| Formula | Space group | Functional | Volume [Å³ per atom] | observed |
|---|---|---|---|---|
| Tb$_{5}$Te$_{7}$ (terbium telluride) | C2/m, #12 | r²SCAN+rVV10 | 32.0 | - |
| Cs$_{2}$HgGeTe$_{4}$ | I$\bar{4}$2m, #121 | r²SCAN+rVV10 | 38.0 | - |
| PbSnTeSe | R3m, #160 | r²SCAN | 31.2 | - |
| SbAsSe$_{3}$ | P2$_{1}$/c, #14 | r²SCAN+rVV10 | 27.6 | - |
| Cu$_{2}$InS$_{3}$ (copper indium sulfide) | Cc, #9 | r²SCAN+rVV10 | 19.6 | - |
| K$_{5}$Na$_{3}$Nb$_{5}$W$_{3}$O$_{24}$ | P1, #1 | r²SCAN | 12.3 | - |
| bismuth orthotantalate | I4$_{1}$/amd, #141 | r²SCAN+rVV10 | 15.6 | BiTaO4 (Pnna): volume = 13.72 Å³/atom (diffraction) |
| Sc$_{4}$C$_{2}$As | Cmcm, #63 | PBEsol | 15.7 | - |
| 2H delafossite silver cobaltite | - | r²SCAN | 10.9 | - |
| CuPt-ordered GaAs$_{0.5}$P$_{0.5}$ | - | r²SCAN | 21.5 | - |
| InIrO$_{4}$ (indium iridium oxide) | P2$_{1}$/c, #14 | r²SCANh | 11.7 | - |
| Tl$_{3}$MnO$_{6}$ (thallium manganese oxide) | R$\bar{3}$, #148 | r²SCAN | 13.6 | - |
| Sr$_{3}$DyRhO$_{6}$ (strontium dysprosium rhodium oxide) | R$\bar{3}$c, #167 | r²SCAN+rVV10 | 14.0 | - |
| α-Ta$_{3}$Ge | - | r²SCAN | 17.3 | - |
| LaNb$_{8}$O$_{14}$ (lanthanum niobium oxide) | Pbam, #55 | r²SCAN | 12.3 | - |
| Sr$_{2}$Ga$_{2}$GeO$_{7}$ | P2$_{1}$, #4 | r²SCAN | 14.6 | - |
| gamma-tantalum oxide nitride | - | r²SCAN | 13.4 | volume = 13.51 Å³/atom (diffraction) |
| K$_{2}$GeAs$_{2}$ | Ibam, #72 | r²SCAN | 30.9 | volume = 30.58 Å³/atom (diffraction) |
| LiCo6Ge6 | P6/mmm | r²SCAN | 12.7 | volume = 13.12 Å³/atom (diffraction) |
| Zr-Fe-Al compound ZrFeAl | Amm2, #38 | r²SCAN | 16.2 | - |
| Ta4Ga2C | C2/m | r²SCAN | 15.7 | - |
| Ca-Rh-Cu compound CaRhCu | Pnma, #62 | r²SCAN | 18.1 | - |
| AgAlSiSe4 | I-4 | r²SCAN+rVV10 | 24.9 | - |
| BiSc$_{6}$Se$_{5}$ (bismuth scandium selenide) | C2/m, #12 | r²SCAN | 21.4 | - |